Calculated properties

HSEsol gives orthorhombic V2O5 (Pmmn, #59) a calculated smallest valence-to-conduction band separation at the same k-point of 3.92 eV, a theoretical density of 3.41 g/cc and a signed distance to the hull of all other phases (positive above) of -32 meV/atom. When V2O5 (Pmmn) is measured, the smallest direct gap is 2.3 eV (powder, diffuse reflectance) and the density is 3.36 g/cm³ (293 K).